First-principles data

rhombohedral barium titanate (space group #160), +2% uniaxial strain along [0001] by MACE-MPA-0 (machine-learned potential) => atomic volume 13.7 Å³/atom [measured: unstrained BaTiO3 (R3m): volume = 12.84 Å³/atom (diffraction)]
Ru4IrCu3Al6 (space group Amm2) by PBEsol => atomic volume 13.0 Å³/atom
MoPt2Si3 (space group #26), +1% uniaxial strain along [100] by PBEsol => atomic volume 14.6 Å³/atom [measured: unstrained MoPt2Si3 (Pmc21): volume = 14.57 Å³/atom (293 K, diffraction)]
Cd2S3SeZn2 (space group #156) by Stillinger-Weber (force field) => atomic volume 23.1 Å³/atom
MgSiAs2 (magnesium silicon arsenide) (space group #33) by PBEsol => atomic volume 23.5 Å³/atom
Cd2MgSe4Zn (space group #44) by r2SCAN => atomic volume 26.6 Å³/atom
Al2As5B2In4Sb3 (space group #38) by LDA => atomic volume 23.9 Å³/atom
Li4Mg2SiSn (space group #35), -1% uniaxial strain along [001] by PBEsol => atomic volume 17.2 Å³/atom